Calculated properties

CsCl-type iron monoaluminide (+2% (001) biaxial strain) was studied in PBE, where its DOS within ~0.2 eV of EF equals 1.149 states/eV per atom, its mean magnitude of the group velocity on the Fermi surface equals 2.881 10⁵ m/s, its spin polarization near EF equals -78.61 %, its largest local magnetic moment (spin contribution) equals 0.783 μB, its energy difference ΔE with respect to the unstrained lattice equals 6.228 meV/atom and its mean in-plane stress σ∥ (positive = tensile) equals 4.036 GPa. When unstrained FeAl (Pm-3m) is measured, the ordered moment is 0 μB (for Fe).
trigonal Mg3SSeTe [P3m1] was studied in HSE06@PBE, where its calculated band gap equals 2.31 eV.
cubic LaOs4Bi12 [Im-3] was studied in PET-MAD-S 1.6 (machine-learned potential), where its bulk modulus equals 82 GPa.
Within HSE06@PBE, bismoclite (bismuth(III) oxychloride) is found to have a calculated band gap of 3.62 eV. When BiOCl (P4/nmm) is measured, the band gap is 3.44 eV (tetragonal, powder, UV-vis diffuse reflectance).
orthorhombic BaSrPb2O6 [Imm2] was studied in HSE06@PBE, where its calculated band gap equals 0.80 eV.
Within r2SCAN, bixbyite In2O3 [Ia-3] (-1% biaxial strain in the (001) plane) is found to have a V/N of 13.1 Å3/atom. In experiments on unstrained In2O3 (Ia-3), the volume is 12.94 Å³/atom (diffraction).
Within PBEsol, hexagonal La2MoN2O2 [P-6m2] (under 1.5 GPa) is found to have a volumetric strain of -0.885 %.
Within r2SCAN, cubic Ge3As4 [I-43d] (-1.6% (001) biaxial strain) is found to have an energy difference ΔE with respect to the unstrained lattice of 1.786 meV/atom and a mean in-plane stress σ∥ (positive = tensile) of -0.840 GPa.
Within PET-OMAD-S (machine-learned potential), alpha′-Ag3In [Pm-3m] is found to have a V/N of 17.8 Å3/atom. In experiments on it, the volume is 17.79 Å³/atom (diffraction).
Within PET-OMat-S (machine-learned potential), orthorhombic Hf2NiCu [Amm2] (remark: without LO-TO splitting) is found to have a top zone-centre optical mode of 213 cm-1.
cubic lead(II) zirconate was studied in LDA (remark: doubtful), where its harmonic mean of the directional hole effective masses equals 0.448 m0.
Ti3B2Si [P63/mmc] (+1.6% biaxial strain in the (0001) plane) was studied in PBE, where its strain component in the direction normal to (0001) equals -1.468 %.